Simulation summary

[HISS] RbIn2BiI6 [No. 146]: volume = 49.4 Å3/atom
[PBEsol] Li2Ca2PAs [No. 187]: volume = 19.4 Å3/atom
[PBEsol] GeB2Se4 [No. 97]: volume = 19.1 Å3/atom
[BEEF-vdW] Li4Sr3Ge2N6 [No. 12]: volume = 13.3 Å3/atom; vs experimental value: volume = 12.94 Å³/atom (diffraction)
[HSE12s] Co2AlSi2 [No. 164], (10-10) in-plane biaxial strain of +1.5%: volume = 11.9 Å3/atom
[r2SCAN] Cu7Al [No. 225]: volume = 11.8 Å3/atom
[optB88-vdW] CaSbS2Br [No. 12]: volume = 27.5 Å3/atom
[PBEsol] GaVO4 (gallium orthovanadate) [No. 13]: volume = 9.6 Å3/atom
[EAM (force field)] Pd5AuCu2 [I4/mmm]: volume = 14.4 Å3/atom
[LDA] InAl3AsSb3 [No. 160]: volume = 28.0 Å3/atom
[r2SCAN] Ba2LaRuO6 [No. 2], pressure: 8 GPa (remark: not the ground state): volume = 14.9 Å3/atom; vs experimental value: Ba2LaRuO6 (P-1) at ambient pressure: volume = 15.59 Å³/atom (diffraction)
[vdW-DF-cx] Ir3Zn [No. 65]: volume = 14.0 Å3/atom